Crystal & Symmetry & Case & Method & V/N [Å³/atom] & experiment \\
\hline
PtBaKF$_7$ & No. 1 & - & r2SCAN & 16.8 & - \\
Ti4Cu2P3 & Amm2 & - & r2SCAN & 13.6 & - \\
FeTl$_2$Cl$_5$ & No. 123 & - & r²SCAN+U+rVV10 & 28.1 & - \\
Li$_5$SbS$_4$ & No. 11 & - & r2SCAN & 18.4 & - \\
Sn$_4$ReSc & No. 140 & - & r2SCAN & 22.2 & - \\
Sn$_4$Ir$_3$La & No. 123 & non-spin-polarized & r2SCAN & 21.9 & - \\
PdBiO$_2$Br & No. 63 & - & r²SCANh & 18.6 & - \\
alpha-CrSr$_2$O$_4$ & No. 139 & - & r²SCAN+U & 13.1 & CrSr2O4 (Pna21): volume = 14.80 Å³/atom (diffraction) \\
GaBeSc$_2$ & No. 225 & - & r2SCAN & 17.3 & - \\
Nb$_2$Mg$_3$O$_8$ & No. 64 & - & HSE06 & 12.0 & - \\
SnCsBrCl$_2$ perovskite & No. 123 & - & r²SCAN+rVV10 & 35.4 & - \\
ZnLuSi & No. 119 & - & r2SCAN & 18.5 & - \\